DFT results

- CsSnP (space group R3m): HSE06 calculated lowest direct band-gap energy E_dir 1.032 eV, harmonic mean of the directional hole effective masses 0.399 mₑ
- trigonal MgCd₂SSe₂ (space group P3m1): HSE06 calculated lowest direct band-gap energy E_dir 1.776 eV
- Ba2AgAuO4 (space group C2/m), +1.12% shear strain between [100] and [001]: r2SCAN calculated lowest direct band-gap energy E_dir 1.266 eV
- rhombohedral YSc₂AlN₄ (space group R3̄m): M06-SX calculated lowest direct band-gap energy E_dir 2.665 eV
- rhombohedral LuCoH₆ (space group R3̄m), +2.25% biaxial strain parallel to (0001), zero out-of-plane strain: mTASK calculated lowest direct band-gap energy E_dir 2.937 eV
- orthorhombic silicon(IV) sulfide (space group Ibam): rev-vdW-DF2 calculated lowest direct band-gap energy E_dir 2.848 eV
- cubic Ba₂RhNbO₆ (space group Fm3̄m): HSE06 calculated lowest direct band-gap energy E_dir 2.675 eV
- orthorhombic calcium dioxide (CaO₂) (space group Cmcm), -1.5% equibiaxial strain in (001): GLLB-SC calculated lowest direct band-gap energy E_dir 5.687 eV
- rhombohedral potassium bismuth disulfide (KBiS₂) (space group R3m), at 3 GPa: AM05 calculated lowest direct band-gap energy E_dir 1.702 eV; vs observed: KBiS2 (alloy, Fm-3m) at ambient pressure: band gap 1.23 eV (diffuse reflectance)
- tetragonal ordered In₀.₈Ga₀.₂N (space group I4̄): r2SCAN calculated lowest direct band-gap energy E_dir 0.191 eV; vs observed: In0.8Ga0.2N (alloy, P63mc): band gap 0.98 eV (film, 10 K, photoluminescence)
- 15R-zinc(II) sulfide (space group R3m): HSE06 calculated lowest direct band-gap energy E_dir 3.448 eV; vs observed: ZnS (zincblende, F-43m): band gap 3.7 eV (300 K)
- rhombohedral Mg₂CdSn₂Te₅ (space group R3m), fixed Mg₂CdZn₂Te₅ cell: r2SCAN calculated lowest direct band-gap energy E_dir 0.762 eV